crystal	space group	system	theory	remark	result	observed
inverse spinel Fe3O4	-	-	GGA-PBE	not the ground state	lattice constant a 8.517 Å; density 4.978 g/cm³; mean distance to the nearest neighbour 1.976 Å	a = 8.396 Å (diffraction), density = 5.175 g/cm³ (magnetite, specific gravity)
Cd3In2GeO8	Cm	-0.5% biaxial strain parallel to (001)	GGA-PBEsol	-	lattice constant a 18.00 Å; lattice constant b 3.355 Å; lattice constant c 6.277 Å; density 6.767 g/cm³; mean distance to the nearest neighbour 2.036 Å; shortest distance from O to its first shell of neighbours 1.790 Å	-
YSc6InN8	Pmm2	+0.75% biaxial strain parallel to (001)	GGA-PBE	-	lattice constant a 3.273 Å; lattice constant b 4.642 Å; lattice constant c 12.93 Å; density 4.948 g/cm³; mean distance to the nearest neighbour 2.264 Å; shortest distance from Sc to its first shell of neighbours 2.225 Å	-
BaPbSn2O6	Amm2	+0.5% biaxial strain parallel to (001)	GGA-PBEsol	-	lattice constant a 8.240 Å; lattice constant b 5.827 Å; lattice constant c 5.815 Å; density 8.063 g/cm³; mean distance to the nearest neighbour 2.163 Å; shortest distance from O to its first shell of neighbours 2.041 Å	-
Zn2Ga3AlO8	R-3m	-0.75% biaxial strain parallel to (0001)	GGA-PBEsol	-	lattice constant a 5.833 Å; lattice constant c 14.35 Å; density 5.829 g/cm³; mean distance to the nearest neighbour 1.947 Å; shortest distance from Zn to its first shell of neighbours 1.960 Å; longest distance from Zn to its first shell of neighbours 1.961 Å	-
NaHTi2O5	Cm	-	r²SCAN+D3(BJ)	-	lattice constant a 18.20 Å; lattice constant b 3.663 Å; lattice constant c 3.036 Å; density 3.307 g/cm³; mean distance to the nearest neighbour 1.702 Å; β of the conventional cell 97.64 °	-
AgLiH2O2	Pm	-	GGA-PBEsol	-	lattice constant a 3.536 Å; lattice constant b 3.263 Å; lattice constant c 5.317 Å; density 4.052 g/cm³; mean distance to the nearest neighbour 1.361 Å; β of the conventional cell 96.14 °	-
MnFePtNi	Pmmm	-1.6% biaxial strain in the (001) plane	GGA-PBEsol	-	lattice constant a 3.580 Å; lattice constant b 3.602 Å; lattice constant c 3.738 Å; density 12.56 g/cm³; mean distance to the nearest neighbour 2.540 Å; shortest distance from Pt to its first shell of neighbours 2.540 Å	-
Al3P2As	P3m1	uniaxial strain ε = +1.5% along [0001]	GGA-PBEsol	-	lattice constant a 3.905 Å; lattice constant c 9.739 Å; density 2.812 g/cm³; mean distance to the nearest neighbour 2.395 Å; shortest distance from Al to its first shell of neighbours 2.387 Å; longest distance from Al to its first shell of neighbours 2.474 Å	-
Pb2HfTiO6	Pmm2	-	GGA-PBEsol	-	lattice constant a 4.013 Å; lattice constant b 7.930 Å; lattice constant c 4.213 Å; density 9.124 g/cm³; mean distance to the nearest neighbour 2.036 Å	-
La2NP	R-3m	+0.5% biaxial strain parallel to (0001)	GGA-PBE	-	lattice constant a 4.005 Å; lattice constant c 19.85 Å; density 5.832 g/cm³; mean distance to the nearest neighbour 2.791 Å; shortest distance from N to its first shell of neighbours 2.735 Å; longest distance from N to its first shell of neighbours 2.735 Å	-
Mn	Fmmm	at a pressure of 10 GPa	GGA-PBE	-	lattice constant a 2.731 Å; lattice constant b 3.922 Å; lattice constant c 4.000 Å; density 8.519 g/cm³; mean distance to the nearest neighbour 2.389 Å; shortest distance from Mn to its first shell of neighbours 2.389 Å	Mn (bcc) at ambient pressure: density = 7.4 g/cm³